DFT results

According to r²SCAN+U, HfTiVO₆ (P4₂nm) has a formation energy of -3.17 eV/atom.
According to r²SCAN+rVV10, the (100) surface plane of PF₃·2HF (P1) has a surface energy of 0.13 J/m2.
According to r2SCAN meta-GGA, MoC (I4₁md) has a density of 8.67 g/cm³, an energy above competing phases of 22 meV/atom, a cohesive energy of 6.76 eV/atom and a states at Fermi level of 0.14 per eV per atom. As measured, MoC (phase not stated) has a density of 9159 kg/m³.
According to DFT (PBEsol), ScNbN (P4/mmm) has a magnetic moment of 0.00 μB/atom.
At the HSE06 hybrid DFT level, SnGe₂N₂ (Cmc2₁) (temperature: 300) shows a lattice thermal conductivity in its best direction at 300 K by the Boltzmann equation in HSE06 of 30.50 W/(m K), a mean lattice thermal conductivity with one isotope of each element at 300 K by the Boltzmann equation in HSE06 of 24.60 W/(m K), a share of the heat-carrying phonons' scattering that is by four-phonon collisions at 300 K by the Boltzmann equation in HSE06 of 4.0 %, a free path beyond which half of the heat is carried at 300 K by the Boltzmann equation in HSE06 of 281.8 nm, a lattice thermal conductivity along a at 300 K by the Boltzmann equation in HSE06 of 17.40 W/(m K) and a lattice thermal conductivity along b at 300 K by the Boltzmann equation in HSE06 of 21.53 W/(m K).
At the r²SCAN+rVV10 level, Pd₃SeS₂ (P4₂/mmc) shows a volume of 19.5 Å³/atom.
At the r2SCAN meta-GGA level, MgAl₄Ti₅N₁₀ (P3m1) shows a density of 4.20 g/cm³, an energy above competing phases of 63 meV/atom, a cohesive energy of 6.06 eV/atom and a states at Fermi level of 0.22 per eV per atom.
At the Boltzmann equation in r²SCAN level, Sr₂AgSc₂Ge₂VO₁₂ (I4₁/acd) (temperature: 300) shows a mean width of the phonons, as a share of their frequency, in r2SCAN at 300 K of 2.8 % and a share of the lattice thermal conductivity that is tunnelling between modes at 300 K by the Boltzmann equation in r2SCAN of 41.90 %.
According to r2SCAN meta-GGA, the (101) surface plane of TiWO₄ (P2₁/m) has a surface energy of 0.78 J/m2.
According to r2SCAN meta-GGA, delafossite AuAlO₂ (R3̄m) (temperature: 300) has a lattice thermal conductivity along c at 300 K by the Boltzmann equation in r2SCAN of 34.48 W/(m K).
According to HSE06 hybrid DFT, Er₂HfSeS₄ (Pnma) (remark: 4f levels left out) has a calculated least direct gap of 1.84 eV.
At the r²SCAN+rVV10 level, PbBi₂S₄ (R3̄m) shows a volume of 26.1 Å³/atom. When PbBi2S4 (Pnma) is measured, the volume is 25.03 Å³/atom (diffraction).
According to phonons alone in r²SCAN, at 300 K, MAX-phase Nb₂GaC (spin-orbit: if heavy) has a phonon-limited resistivity at 300 K in r2SCAN, with any correction for spin-orbit coupling of 23.57 μΩ cm and a mean free path of electrons at 300 K in r2SCAN, with any correction for spin-orbit coupling of 6.0 nm.
At the AMSET (on HSE06's bands) level, Tl₂HgS₄ (I4̄2m) (wavelength: 940, thickness: 800, diameter: 10, bias: 2.8, gap: HSE06, bands: hse06) shows a mobility of electrons in the photodiode of 243.3 cm²/(V s) and a mobility of holes in the photodiode of 18.9 cm²/(V s).
At the r2SCAN meta-GGA level, NaGeB6 (Imma) shows a magnetic moment of 0.00 μB/atom.
At the r2SCAN meta-GGA level, Y₂TaIr₂PtSb₃ (I4̄m2) shows a density of 10.86 g/cm³, an energy above competing phases of 13 meV/atom and a cohesive energy of 5.89 eV/atom.